DFT results

| Formula | Space group | Case | Theory | Remark | Result | experiment |
|---|---|---|---|---|---|---|
| GdRuO3 | #62 | - | DFT-HSE06 | - | computed minimum direct band gap 1.78 eV; bandgap calculated with spin–orbit coupling (SOC) 1.72 eV | - |
| IrO(AsO4) | P-1 | - | r²SCAN+rVV10 | - | maximum local moment m_max 0.54 μB; spontaneous magnetization 0.00 T; ferromagnetic stabilization energy relative to the lowest competing magnetic order -23 meV per magnetic atom | - |
| Ho3Ru3InGa8 (2 1 0) | #221 | - | DFT-r2SCAN | - | surface energy per unit area 1.55 J m-2 | - |
| NaGaS2 | #122 | - | r²SCANh | - | computed VBM–CBM gap 3.92 eV | - |
| Zn2Sb2S5 | #36 | - | r²SCAN+rVV10 | - | cell volume per atom 22.2 Å^3/atom | - |
| BaZnSbTe4 | C2 | - | DFT-r2SCAN | - | ρ 5.33 g/cm³; energy above the lowest-energy combination of other phases 61 meV per atom; energy of cohesion 2.93 eV/atom | - |
| Co2ClF3 | #166 | - | r²SCAN+U+rVV10 | - | maximum local moment m_max 2.51 μB; spontaneous magnetization 0.00 T; ferromagnetic stabilization energy relative to the lowest competing magnetic order -52 meV per magnetic atom | - |
| ZnGeSiO5 | #2 | - | DFT-r2SCAN | - | net magnetization 0.00 μB/atom | - |
| Hf2FeC2 | #139 | - | DFT-r2SCAN | - | incompressibility 197 GPa | - |
| MgBeH4 | I41/a | - | DFT-r2SCAN | - | shear modulus of elasticity 33 GPa; E-modulus 83 GPa | - |
| RhTe2 | Pnma | no spin | r²SCAN+rVV10 | - | enthalpy of formation -0.47 eV/atom | - |
| Nb2W3Mo4 (21-33) | #164 | - | DFT-r2SCAN | - | work function 4.00 eV | - |
| RbCuPdF5 | #74 | - | r²SCAN+U | - | maximum local moment m_max 0.81 μB; spontaneous magnetization 0.00 T; ferromagnetic stabilization energy relative to the lowest competing magnetic order -19 meV per magnetic atom | - |
| lanthanum monofluoride | #150 | - | DFT-r2SCAN | - | maximum local moment m_max 0.17 μB; spontaneous magnetization 0.00 T; magnitude of the spin polarization at the Fermi level 13 %; ferromagnetic stabilization energy relative to the lowest competing magnetic order 5 meV per magnetic atom | - |
| NbWO4 | #13 | - | r²SCAN+U | - | enthalpy of formation -2.45 eV/atom | - |
| MnCoAl2 (1 1 2) | #139 | - | DFT-r2SCAN | - | surface energy per unit area 1.71 J m-2 | - |
| Ca4HfAs4 | P-421c | - | DFT-r2SCAN | - | ρ 4.26 g/cm³; energy above the lowest-energy combination of other phases 119 meV per atom; energy of cohesion 4.16 eV/atom | - |
| Mn4Pd3Zn | Pmmm | - | DFT-r2SCAN | - | net magnetization 0.00 μB/atom | - |
| BeAl2SiN4 | #7 | - | DFT-HSE06 | - | cell volume per atom 9.3 Å^3/atom | - |
| Hf3Co4Pd2In3 (1 1 4) | #139 | - | DFT-r2SCAN | - | work function 4.18 eV | - |
| magnesium metasilicate | #70 | - | DFT-r2SCAN | - | ion-clamped dielectric constant (r²SCAN) 2.86 | MgSiO3 (Pbca): electronic permittivity = 2.66 (along c, 60 K, polarised infrared reflectance) |
| Fe2Si2O7 | #41 | - | r²SCAN+U | - | cell volume per atom 14.8 Å^3/atom | - |
| CuCr2S3Br (01-15) | #166 | - | r²SCAN+rVV10 | may be polar | surface energy per unit area 0.93 J m-2 | - |
| Na2TeI6 | #149 | - | diffusion Monte Carlo on cohesion (with LDA's fixed nodes) | - | atomisation energy per atom calculated with diffusion QMC 2.09 eV/atom | - |